DFT results

trigonal Bi2 Co1 O6 [P$\bar{3}$1m, no. 162] was studied in r2SCAN+rVV10, where its net spin moment equals 0.3 μ_B/atom.

Within HSE, monoclinic Cr2 In3 Ni1 O6 [C2/m, no. 12] (remark: not the ground state) is found to have a net spin moment of 0.6 μ_B/atom.

Within GGA-PBEsol, tetragonal Cu1 Ti3 Zn2 [P4mm, no. 99] is found to have a net spin moment of 0.1 μ_B/atom.

orthorhombic Fe1 Ni4 Rh1 [Amm2, no. 38] was studied in GGA-PBEsol, where its net spin moment equals 1.0 μ_B/atom.

Within HSE, 2H-vanadium(IV) selenide [P6$_{3}$/mmc, no. 194] is found to have a net spin moment of 0.3 μ_B/atom.

Within r²SCAN, monoclinic Mo1 Se3 Te3 Zr2 [Cm, no. 8] (remark: not the ground state) is found to have a net spin moment of 0.3 μ_B/atom.

tetragonal Ni1 W1 [P4/mmm, no. 123] (in the WIr lattice) was studied in vdW-DF2, where its net spin moment equals 0.0 μ_B/atom.

Within OFR2, hexagonal Al1 Ni1 Ta1 [P$\bar{6}$m2, no. 187] (in the TaNiGa lattice) is found to have a net spin moment of 0.0 μ_B/atom.

Fe3MnB2 [Fmm2] was studied in BEEF-vdW, where its net spin moment equals 1.1 μ_B/atom.

orthorhombic Mn1 O3 Sr2 [Immm, no. 71] was studied in GAM, where its net spin moment equals 0.6 μ_B/atom.

tetragonal Br5 K2 Mo1 O1 [I4mm, no. 107] was studied in HSE, where its net spin moment equals 0.1 μ_B/atom.

triclinic Mn1 S4 V2 [P$\bar{1}$, no. 2] was studied in HSE12 (remark: not the ground state), where its net spin moment equals 0.0 μ_B/atom.

Within r2SCAN+rVV10, orthorhombic Ca2 Co1 Ni1 P4 Pd2 [C222, no. 21] is found to have a net spin moment of 0.2 μ_B/atom.

Within HSE, hexagonal manganous oxide (MnO) [P6$_{3}$mc, no. 186] (remark: not the ground state) is found to have a net spin moment of 2.5 μ_B/atom.

GeCu2O4 [C2/c] (+1.2% uniaxial strain along [100]) was studied in HSE, where its net spin moment equals 0.0 μ_B/atom.

MnFe2Si [Fm-3m] (+0.75% uniaxial strain along [001]) was studied in GGA-PBEsol, where its net spin moment equals 0.8 μ_B/atom. In the lab, unstrained MnFe2Si (Fm-3m) shows a saturation moment per atom of 0.65 μB (magnetization).